DFT-PBEsol run on GaAl4N2As3 in I-4m2, No. 119, at the lattice parameters of InAl4N2As3 finished: polycrystalline shear modulus in the Voigt-Reuss-Hill approximation = 47.09 GPa, Young's modulus E in the Hill approximation = 118.9 GPa, C11 = 145.0 GPa, C12 = 58.27 GPa, C13 = 62.38 GPa, C33 = 103.9 GPa
DFT (LDA) run on rock salt lead telluride in Fm-3m, No. 225 finished: polycrystalline shear modulus in the Voigt-Reuss-Hill approximation = 29.87 GPa, Young's modulus E in the Hill approximation = 74.52 GPa, C11 = 139.1 GPa, C12 = 4.21 GPa, C44 = 16.07 GPa, ν (Hill average) = 0.247; vs observed: shear modulus 22.6 GPa, Young's modulus 58 GPa, C11 107.95 GPa (altaite, 298 K), C12 7.65 GPa (303.2 K, measured by Houston et al.), C44 13 GPa (altaite, 298 K), Poisson's ratio 0.27 (cubic, polycrystal, 293 K, isotropic average from single-crystal data)
PET-MAD-S 1.6 (machine-learned potential) run on Hg5ZnS4TeSe in Pm finished: polycrystalline shear modulus in the Voigt-Reuss-Hill approximation = 14.78 GPa, Young's modulus E in the Hill approximation = 40.50 GPa, ν (Hill average) = 0.370, longitudinal wave speed c_L in a polycrystal = 3.151 km/s, aggregate shear-wave velocity V_S = 1.432 km/s, Debye temperature from elastic constants = 160.3 K
PET-MAD-S 1.6 (machine-learned potential) run on magnesium titanium nitride MgTi4N5 in Immm, No. 71 finished: polycrystalline shear modulus in the Voigt-Reuss-Hill approximation = 177.7 GPa, Young's modulus E in the Hill approximation = 430.5 GPa, ν (Hill average) = 0.211, longitudinal wave speed c_L in a polycrystal = 9.893 km/s, aggregate shear-wave velocity V_S = 5.985 km/s, Debye temperature from elastic constants = 927.8 K
rVV10 run on C6H17PN2O5 in P-1, No. 2 (remark: doubtful: the cell isn't fully relaxed) finished: polycrystalline shear modulus in the Voigt-Reuss-Hill approximation = 8.70 GPa, Young's modulus E in the Hill approximation = 22.89 GPa, ν (Hill average) = 0.316
PET-OMat-S (machine-learned potential) run on aluminum bismuth telluride AlBiTe in Pnma, No. 62 (remark: doubtful: it relaxed to a cell whose proportions differ from the given one's by over 8%) finished: polycrystalline shear modulus in the Voigt-Reuss-Hill approximation = 14.84 GPa, Young's modulus E in the Hill approximation = 35.59 GPa, ν (Hill average) = 0.199, longitudinal wave speed c_L in a polycrystal = 2.575 km/s, aggregate shear-wave velocity V_S = 1.578 km/s, Debye temperature from elastic constants = 160.5 K
DFT (LDA) run on gallium dibromide in C2/m, No. 12 finished: polycrystalline shear modulus in the Voigt-Reuss-Hill approximation = 10.34 GPa, Young's modulus E in the Hill approximation = 27.09 GPa, total energy with respect to the Cm structure = -23.00 meV atom⁻¹, ν (Hill average) = 0.310
PET-OMAD-S (machine-learned potential) run on BeCd2SSe2 in Imm2 finished: polycrystalline shear modulus in the Voigt-Reuss-Hill approximation = 21.09 GPa, Young's modulus E in the Hill approximation = 56.80 GPa, ν (Hill average) = 0.346, longitudinal wave speed c_L in a polycrystal = 4.178 km/s, aggregate shear-wave velocity V_S = 2.025 km/s, Debye temperature from elastic constants = 238.9 K
MACE-MPA-0 (machine-learned potential) run on MgIn2SiO6 in R-3, on the lattice of MgY2SiO6 finished: polycrystalline shear modulus in the Voigt-Reuss-Hill approximation = 81.35 GPa, Young's modulus E in the Hill approximation = 205.9 GPa, C11 = 299.7 GPa, C12 = 116.8 GPa, C13 = 57.68 GPa, C33 = 266.9 GPa
AM05 run on yttrium gallium hydride YGaH6 in Fm-3m, No. 225 finished: polycrystalline shear modulus in the Voigt-Reuss-Hill approximation = 20.07 GPa, Young's modulus E in the Hill approximation = 52.23 GPa, C11 = 106.9 GPa, C12 = 12.23 GPa, C44 = 10.32 GPa
PET-OMat-S (machine-learned potential) run on Mg3HgS3Se in Amm2, No. 38 finished: polycrystalline shear modulus in the Voigt-Reuss-Hill approximation = 17.46 GPa, Young's modulus E in the Hill approximation = 46.96 GPa, ν (Hill average) = 0.345, longitudinal wave speed c_L in a polycrystal = 4.443 km/s, aggregate shear-wave velocity V_S = 2.163 km/s, Debye temperature from elastic constants = 247.6 K
PET-OMAD-S (machine-learned potential) run on Cu2SnSiP4 in Aem2, No. 39 finished: polycrystalline shear modulus in the Voigt-Reuss-Hill approximation = 20.99 GPa, Young's modulus E in the Hill approximation = 58.22 GPa, max. Γ phonon freq. (computed cell) = 471.2 cm⁻¹, relative energy vs. I-4 ordering = 15.86 meV atom⁻¹, ν (Hill average) = 0.387, longitudinal wave speed c_L in a polycrystal = 5.121 km/s
MACE-MPA-0 (machine-learned potential) run on intermetallic CrCo5 in P4/mmm, No. 123 finished: polycrystalline shear modulus in the Voigt-Reuss-Hill approximation = 102.1 GPa, Young's modulus E in the Hill approximation = 263.8 GPa, C11 = 375.7 GPa, C12 = 94.80 GPa, C13 = 165.2 GPa, C33 = 296.8 GPa
PET-MAD-S 1.6 (machine-learned potential) run on La2Pd2Cu in C2/m finished: polycrystalline shear modulus in the Voigt-Reuss-Hill approximation = 11.95 GPa, Young's modulus E in the Hill approximation = 32.62 GPa, ν (Hill average) = 0.365, longitudinal wave speed c_L in a polycrystal = 2.643 km/s, aggregate shear-wave velocity V_S = 1.219 km/s, Debye temperature from elastic constants = 144.0 K
DFT-PBEsol run on bismuth indium selenide BiInSe2 in R-3m, No. 166 finished: polycrystalline shear modulus in the Voigt-Reuss-Hill approximation = 22.52 GPa, Young's modulus E in the Hill approximation = 57.42 GPa, C11 = 77.65 GPa, C12 = 24.08 GPa, C13 = 33.56 GPa, C33 = 49.61 GPa
PET-OMat-S+D3(BJ) (machine-learned potential) run on AlBN2 in P3m1, No. 156 finished: polycrystalline shear modulus in the Voigt-Reuss-Hill approximation = 141.7 GPa, Young's modulus E in the Hill approximation = 357.6 GPa, C11 = 421.5 GPa, C12 = 166.1 GPa, C13 = 115.6 GPa, C33 = 639.9 GPa